Ca3PCl3 (Pm-3m): calculated and measured properties

### Lattice constant a
| source | value | notes |
|---|---|---|
| r²SCAN | 5.688 Å | calculated |
| PBE | 5.713 Å | calculated |
| PBEsol | 5.626 Å | calculated |
| HSE06 | 5.701 Å | calculated |
| measured | 5.683 Å | Mg3NF3 type, powder, X-ray diffraction |

### Volume
| source | value | notes |
|---|---|---|
| PET-MAD-S 1.6+D3(BJ) (machine-learned potential) | 25.77 Å³/atom | calculated |
| PET-OMAD-S+D3(BJ) (machine-learned potential) | 24.43 Å³/atom | calculated |
| PET-OMAD-S (machine-learned potential) | 25.37 Å³/atom | calculated |
| AFQMC on the volume (with the RPA's size correction) | 26.06 Å³/atom | calculated |
| revTPSS | 26.3 Å³/atom | calculated |
| PBE+D3 | 25.88 Å³/atom | calculated |
| PBE | 26.64 Å³/atom | calculated |
| HSE06 | 26.47 Å³/atom | calculated |
| PBEsol | 25.43 Å³/atom | calculated |
| LDA | 24.29 Å³/atom | calculated |
| vdW-DF2 | 27.46 Å³/atom | calculated |
| PET-OMat-S+D3(BJ) (machine-learned potential) | 25.59 Å³/atom | calculated |
| LAK | 26.47 Å³/atom | calculated |
| r²SCAN | 26.2 Å³/atom | calculated |
| measured | 26.22 Å³/atom | diffraction |